DFT (PBE) run on GeSi₂O₆ (space group C2) finished: bulk modulus = 37 GPa
DFT-LDA run on MnNiSbI (space group P3m1) finished: net moment = 0.82 μB per atom
DFT (PBEsol) run on Sb₃GaP₄ (space group Cm) finished: lowest optical phonon at the zone centre (negative if imaginary) = 64.24 cm⁻¹
PET-OMAD-S (machine-learned potential) run on Ga₂AlSb₂As (space group P3m1) finished: lowest optical phonon at the zone centre (negative if imaginary) = 29.99 cm⁻¹
MACE-MPA-0 (machine-learned potential) run on CaCuSnO₄ (space group I4mm) finished: volume = 12.2 Å³ per atom
HSE06@PBE run on Ca₂ZnN₂ (space group I4/mmm), uniaxial [110] strain of -2.4% finished: theoretical smallest direct gap = 1.913 eV [measured: unstrained Ca2ZnN2 (crystalline Ca2ZnN2, I4/mmm): smallest direct gap 1.9 eV (powder)]
DFT (PBE) run on TaNb₂VN₄ (space group R3m), at 3 GPa finished: lattice constant a = 3.077 Å, lattice constant c = 29.94 Å, density = 9.614 g/cm³, mean distance to the nearest neighbour = 2.153 Å, shortest distance from V to its first shell of neighbours = 2.069 Å, longest distance from V to its first shell of neighbours = 2.152 Å
rigid-ion Morse (force field) run on MgZnO2 (space group P3m1), -3% uniaxial strain along [11-20] finished: volume = 11.8 Å³ per atom
hybrid DFT (HSE06) run on ordered W₀.₂₅Mo₀.₇₅O₃ (space group Pm) finished: theoretical smallest direct gap = 3.535 eV
PBEsol+D3(BJ) run on trigonal elemental selenium (space group P3₂21), (101̄0)-plane biaxial strain: -1.6% finished: energy relative to the unstrained cell = 4.033 meV/atom, mean in-plane stress, positive in tension = -1.674 GPa
EAM (force field) run on CoPtNi6 (space group P4/mmm) (remark: without LO-TO splitting) finished: top optical phonon = 308 cm⁻¹
DFT (PBE) run on MoSiC₂ (space group P4̄m2) finished: volume = 11.9 Å³ per atom